compound, space group, case, theory, remark, result, experimental value
monoclinic ordered Bi₂S₁.₅Te₁.₅, No. 8, "(010) facet, 6.3 Å thick layer", r2SCAN meta-GGA, doubtful: the cell's symmetry or starting geometry may have kept it from a lower structure, computed band gap 0.80 eV, "bulk Bi2S1.5Te1.5 (alloy, R-3m): band gap = 0.2 eV (ARPES at 10-80 K)"
trigonal ordered In₀.₂₅Ga₀.₇₅Se₀.₇₅S₀.₂₅, No. 156, "neutral Se_S defect, supercell size: 32 atoms, reference: pure elements", PET-OMat-S+D3(BJ) (machine-learned potential), -, defect formation energy 0.21 eV, -
alpha-Si3N4, P31c, "neutral O interstitial, 28-atom cell, N-rich", DFT-LDA, doubtful: it includes the strain energy of another functional's geometry, defect formation energy 0.65 eV, -
trigonal Sc₂InN₃, No. 164, "C_N defect (next to 6 Sc), site fraction 1/12", GGA-PBEsol, -, lattice constant a 3.226 Å; lattice constant c 7.804 Å; mean distance from the doped site to its 6 nearest neighbours 2.278 Å; change in volume per atom 0.950 %, -
orthorhombic Ta₃B₄, No. 71, "neutral v_B defect (9-fold site), in the boron-rich limit, using a cell of 35 atoms", r2SCAN meta-GGA, -, defect formation energy 1.56 eV, -
trigonal Ga₆P₃As₂Sb, No. 156, "neutral v_Ga defect (next to 1 As and 3 P), periodic cell with 36 atoms", GGA-PBE, -, computed gap between filled and empty levels 0.000 eV, -
monoclinic Cd₅HgS₃Se₃, No. 6, -, PET-OMAD-S+D3(BJ) (machine-learned potential), -, shear modulus (Hill average) 13.73 GPa; Young's modulus (Hill average) 38.28 GPa; highest zone-centre vibration of the computed cell 293.3 cm⁻¹; Poisson's ratio (Hill average) 0.394; longitudinal speed of sound in a polycrystal 3.646 km/s; transverse speed of sound in a polycrystal 1.524 km/s, -
HfO₂, -, "slab model of the (100) surface, about 9 Å thick, with titanium in place of the outermost hafnium", DFT-LDA, -, ionization energy 6.13 eV, -
monoclinic SnSi₄C₃Ge₂, No. 8, -, DFT-LDA, -, density of states within about 0.4 eV of the Fermi level 0.131 states/eV per atom, -
zinc-blende AlAs, -, -, PET-MAD-S 1.6+D3(BJ) (machine-learned potential), -, volume 22.6 Å³/atom, volume = 22.67 Å³/atom (diffraction)
monoclinic KSbS₂, No. 15, -, r2SCAN meta-GGA, -, mean electronic relative permittivity 5.065; long-wavelength refractive index (mean over directions) 2.251, -
cubic ordered CdSe₀.₇₅S₀.₂₅, No. 215, -, SevenNet-l3i5 (machine-learned potential), -, volume 29.0 Å³/atom, -
rhombohedral SnBiInTe₄, No. 160, -, rev-vdW-DF2, -, volume 32.6 Å³/atom, -
rhombohedral Al₇P₄As₃, No. 160, "neutral v_As defect (site 2 of 3), periodic cell with 42 atoms", GGA-PBE, -, computed widest gap near the Fermi level 0.566 eV; computed gap between filled and empty levels 0.000 eV, -
monoclinic Fe₃Ni₂, No. 12, "(100) facet, 11.6 Å thick layer", GGA-PBE, -, net moment 1.89 μB/atom, -
β-ZrSi, -, "(010) facet, 4.9 Å thick layer", DFT-LDA, doubtful: it includes the strain energy of another functional's geometry, surface energy 2.12 J/m2, -
YScN2, P3m1, "Hf substituting for Y (site 1 of 3), 1 in 9", DFT-LDA, -, lattice constant a 3.265 Å; lattice constant c 15.95 Å; mean distance from the doped site to its 6 nearest neighbours 2.225 Å; change in volume per atom -1.272 %, -
rhombohedral Si₅CGe₄, No. 160, -, r2SCAN meta-GGA, -, density of states within about 0.4 eV of the Fermi level 0.068 states/eV per atom, -
W2Mo5, -, "(001) film, about 10 Å thick ({411} on the underlying cubic axes), with Ru for the outermost Mo", r2SCAN meta-GGA, -, work function 4.22 eV, -
3R-InSe, -, "two-dimensional structure, number of layers: 1", PBE+D3, -, energy of formation -0.49 eV/atom, -
orthorhombic CsYHgSe₃, No. 63, "(110) facet, 12.2 Å thick layer", GGA-PBEsol, -, ionization energy 5.25 eV, -
Ti2BiAlO6, R3, -, SevenNet-0 (machine-learned potential), -, bulk modulus 148 GPa, -
Bi, -, "(0001) film, about 8 Å thick, with Sb for the outermost Bi", HSE06 hybrid DFT, "doubtful: the step to a band edge, which was taken from another method's bands, may not hold here", computed band gap 0.00 eV, -
trigonal Au₅CuSn₆, No. 164, "(101̄0) facet, 11.2 Å thick layer", GGA-PBEsol, -, surface energy 0.77 J/m2, -
rhombohedral GaAlO₃, No. 148, "(0001) facet, 13.3 Å thick layer", GGA-PBE, -, electron affinity 2.77 eV, -
GaAl3As4, P-3m1, "Ge substituting for Al (site 2 of 2), 1 in 12", GGA-PBEsol, -, density of states within about 0.4 eV of the Fermi level 0.316 states/eV per atom, -
tetragonal CsSrICl₂, No. 99, -, GGA-PBEsol, doubtful: it includes the strain energy of another functional's geometry, energy of mixing from CsSrCl3 and CsSrI3 in the P1 structure -13.46 meV/atom, -
GaAl2, Immm, "(001) surface, 4.3 Å film", GGA-PBE, -, mean distance to the nearest neighbour 2.909 Å; distance between the film's outermost nuclei 2.907 Å; shortest distance between two atoms 2.907 Å, -
monoclinic CdSnO₃, No. 12, -, DFT-LDA, doubtful: it includes the strain energy of another functional's geometry, energy of formation -1.63 eV/atom, -
tetragonal ordered ZrGe₀.₅Si₀.₅O₄, No. 82, "neutral v_O defect (next to 1 Ge), supercell size: 24 atoms, reference: pure elements", RPBE, doubtful: it includes the strain energy of another functional's geometry, defect formation energy 2.94 eV, -
hexagonal HfVN₂, No. 187, "(112̄0) facet, 8.9 Å thick layer", GGA-PBEsol, doubtful, largest spin moment on one atom 1.048 μB, -
rhombohedral ordered Ge₀.₉Sn₀.₁, No. 160, "neutral v_Ge defect (site 5 of 9), periodic cell with 30 atoms", GFN1-xTB (tight binding), -, density of states within about 0.4 eV of the Fermi level 0.301 states/eV per atom, -